First-principles data

Compound  Symmetry  Case  Functional  Remark  Volume per atom [Å³/atom]  experimental value
ordered Ta0.5Nb0.5N  Imm2  -  PET-OMAD-S (machine-learned potential)  -  10.7  -
CoNi3Si8  Cmmm  +4.5% uniaxial strain along [010]  GFN1-xTB (tight binding)  -  14.6  -
ordered Ga0.5Al0.5BN2  P3m1  -  PET-OMat-S (machine-learned potential)  -  8.5  -
ZrTiN2O  Cm  -  MACE-MPA-0 (machine-learned potential)  -  11.4  -
NbWCN  Pmn2_1  -  SevenNet-l3i5 (machine-learned potential)  -  10.8  -
ordered Mo0.5W0.5S2  P-6m2  -  GFN1-xTB (tight binding)  doubtful: it relaxed to a cell whose proportions differ from the given one's by over 8%  17.3  -
MnFeB8  P2/m  -1% uniaxial strain along [001]  PET-OMat-S (machine-learned potential)  -  7.2  -
wurtzite indium nitride  -  -  GGA-PBE  -  16.1  volume 15.39 Å³/atom (diffraction)
Mo4S5Se3  P3m1  -  GFN1-xTB (tight binding)  doubtful: it relaxed to a cell whose proportions differ from the given one's by over 8%  18.7  -
cubic CsPbBr3  Pm-3m  -  GGA-PBEsol  -  42.2  volume 40.45 Å³/atom (diffraction)
barium iron niobate  P4/mmm  P4/mmm order with 67% unlike pairs  r²SCAN  -  13.4  -
Al3P2As  Pmm2  -  r²SCAN  -  21.3  -
MgSnSe2  P4/mmm  -  GGA-PBEsol  -  24.2  -
Sr2RuSnO6  I4/m  -0.8% biaxial strain in the (001) plane  GGA-PBEsol  -  12.5  -
Ru3SiGe4  P3m1  -  r²SCAN  -  17.7  -
ordered Ge1.5Si1.5N4  P-6  +1.2% biaxial strain in the (0001) plane  PET-OMat-S (machine-learned potential)  -  11.8  -
alpha-quartz SiO2  P3221  -  MACE-MPA-0 (machine-learned potential)  -  13.4  volume 12.54 Å³/atom (diffraction)
CsCl-type AlRh  -  -  r²SCAN  -  13.2  -
Be3Ga  P-6m2  -  GGA-PBEsol  -  11.0  -
RuNbO4  I-4m2  -  r²SCAN  -  12.3  -
lithium chloride  Pm-3m  -  r²SCAN+D4  -  17.1  LiCl (Fm-3m): volume 17.00 Å³/atom (diffraction)
Ag3Cu3Sn2  Pm  -  PET-OMAD-S (machine-learned potential)  -  16.1  -
Rb4PCl  P-6m2  at 2 GPa  GGA-PBEsol  -  30.9  -
SrPd2Ge2  I4/mmm  -  MACE-MPA-0 (machine-learned potential)  -  20.4  -
PbTi2SiO8  P3m1  at 4 GPa  r²SCAN  -  23.3  -
Ga4Al2P3Sb3  Pmm2  -  GGA-PBE  -  25.1  -
GeInSbS4  I-4m2  -  GGA-PBE  -  22.7  -
CuO  P63/mmc  at 2 GPa  PBE+D3(BJ)  -  12.0  CuO (C2/c) at ambient pressure: volume 10.11 Å³/atom (diffraction)
lead(II) oxide  Pmn2_1  +1.5% biaxial strain in the (010) plane  LDA  doubtful  17.8  unstrained PbO (P4/nmm): volume 19.67 Å³/atom (182 K, diffraction)
CoNiTe2  P-3m1  at 5 GPa  CHGNet 0.3.0 (machine-learned potential)  -  17.3  -
Cd3BN3  P4/mmm  -1% uniaxial strain along [100]  GGA-PBEsol  -  13.1  -
GeSiO4  Cmmm  +1.2% uniaxial strain along [001]  PET-OMAD-S+D3(BJ) (machine-learned potential)  -  8.5  -